First-principles data

orthorhombic W2BaO6 in Cmcm, orthorhombic by r2SCAN => cell volume per atom 14.1 Å^3/atom
hexagonal Bi3CuLa5 in P6_3/mcm, hexagonal by r2SCAN+rVV10 => cell volume per atom 31.1 Å^3/atom
orthorhombic InBiO4 in Cmmm, orthorhombic by r2SCAN => cell volume per atom 13.4 Å^3/atom
orthorhombic Mo2Ta in Fmmm, orthorhombic by r2SCAN => cell volume per atom 16.3 Å^3/atom
TlSbP2Se6 in P21 by r2SCAN+rVV10 => cell volume per atom 27.0 Å^3/atom
orthorhombic Ga2Hf3Sb in Pbcm, orthorhombic by r2SCAN => cell volume per atom 19.1 Å^3/atom
orthorhombic Au15Ag20Ti in Pmm2, orthorhombic by r2SCAN => cell volume per atom 17.4 Å^3/atom
cubic Cd8Pt4Ca3 in Fm-3m, cubic by r2SCAN => cell volume per atom 20.7 Å^3/atom [observed: volume = 20.55 Å³/atom (293 K, diffraction)]